Calculated properties

MnFePtNi [P4mm], (110) surface, 9.5 Å film by DFT-PBEsol -> calculated band gap 0.0 eV
SnO [Pmn21], sheet, 2 layers by hybrid DFT (HSE06) -> calculated band gap 2.9 eV [lab value: SnO (P4/nmm): optical gap = 4.2 eV (nanostructure, 1 layer, electron energy-loss onset)]
chalcopyrite AgGaSe2 by PBE0@PBE -> calculated band gap 2.0 eV [lab value: band gap = 1.83 eV (chalcopyrite, 300 K)]
PtCuAl2(001) surface [P21, #4], 9.6 Å slab by AM05 -> calculated band gap 0.0 eV
HfSiO4 [I41/amd], (110) surface, 9.4 Å film by HSE06@PBE -> calculated band gap 6.2 eV [lab value: bulk HfSiO4 (amorphous): band gap = 6.0 eV]
BiSbI6 [R3, #146] by hybrid DFT (HSE06) -> calculated band gap 2.7 eV
SnSiO4 [Cmmm] by HSE06@PBE -> calculated band gap 3.7 eV
stishovite (SiO2) [P42/mnm, #136], (110) surface plane, 11.9 Å slab by HSE06@PBE -> calculated band gap 6.0 eV [lab value: bulk SiO2 (P42/mnm): optical gap = 8.75 eV (single crystal, 290 K, optical absorption threshold)]
MgZnO2(11-20) surface [P3m1, #156], 6.6 Å slab by PBEsol+D3 -> calculated band gap 2.3 eV [lab value: Mg0.5Zn0.5O (alloy): band gap = 4.5 eV (film, metastable solid solution)]
YScCl6 [R3, #146] by hybrid DFT (HSE06) -> calculated band gap 5.5 eV
Ti2Mo2CN [I-4m2], (100) surface, 6.3 Å film by r²SCAN+rVV10 -> calculated band gap 0.0 eV
AlInGa4Se3S3 [Cm, #8] by HSE06@PBE -> calculated band gap 1.9 eV
LiF by DFT (LDA) -> calculated band gap 8.6 eV [lab value: band gap = 13.6 eV (NaCl structure)]
H2P2ZrO6 [P-3m1], sheet, 2 layers by HSE06@PBE -> calculated band gap 6.4 eV
SnSi4Ge5 [Cm, #8] by optB88-vdW -> calculated band gap 0.3 eV
Li3Bi [P63/mmc], (0001) surface, 16.9 Å film by SCAN -> calculated band gap 0.8 eV [lab value: bulk Li3Bi (Fm-3m): band gap = 0.7 eV (thermal gap)]
KCl(110) surface, 20.3 Å slab by hybrid DFT (HSE06) -> calculated band gap 5.6 eV [lab value: bulk KCl (rocksalt, Fm-3m): band gap = 8.4 eV]
Sc3AlN4(010) surface [C2/m, #12], 7.7 Å slab by HSEsol -> calculated band gap 1.6 eV
Rb2SnO2(100) surface [P212121, #19], 8.8 Å slab by HSE06+D3(BJ) -> calculated band gap 2.3 eV
La4Si3O12 [R-3m, #166] by DFT (r2SCAN) -> calculated band gap 4.5 eV
GaAlAsSb [R3m, #160] by HSE06@PBE -> calculated band gap 0.8 eV
rock-salt BaSe(110) surface [Fm-3m, #225], 4.7 Å slab by HSE06@PBE -> calculated band gap 3.2 eV [lab value: bulk BaSe (NaCl structure, Fm-3m): band gap = 3.42 eV (2 K, indirect, X-Gamma)]
MgAg2La, (110) film, around 10 Å in thickness, indices relative to the ordered structure's axes by DFT (r2SCAN) -> calculated band gap 0.0 eV
chalcopyrite CuGaS2(110) surface [I-42d, #122], 7.5 Å slab by DFT-PBEsol -> calculated band gap 1.5 eV [lab value: bulk CuGaS2 (chalcopyrite, I-42d): band gap = 2.4 eV (300 K)]
Ru2Al3, (001) film, thickness ≈ 14 Å by rSCAN -> calculated band gap 0.0 eV
MgSiO3 [C2/m], (100) surface, 12.6 Å film by DFT-PBE -> calculated band gap 4.5 eV [lab value: bulk MgSiO3 (enstatite, Pbca): band gap = 8.8 eV (300 K, normal-incidence specular reflectance)]
Nb2O5 [P21/m, #11], sheet, 2 ML by revTPSS -> calculated band gap 2.8 eV [lab value: bulk Nb2O5 (phase not stated): band gap = 3.49 eV]
GeCr2SiTe6 [R3], sheet, 2 layers by HSEsol -> calculated band gap 1.0 eV
WMo3TeS4Se3 [Pm, #6] by HSE06@PBE -> calculated band gap 1.3 eV
thortveitite-type In2Si2O7(110) surface, 10.3 Å slab by DFT (LDA) -> calculated band gap 2.4 eV
Bi, (11-20) film, about 9 Å thick by DFT-PBE -> calculated band gap 0.0 eV
Ge2Si3 [C2/m], (001) surface, 16.0 Å film, hydrogen-capped by DFT-PBE -> calculated band gap 0.8 eV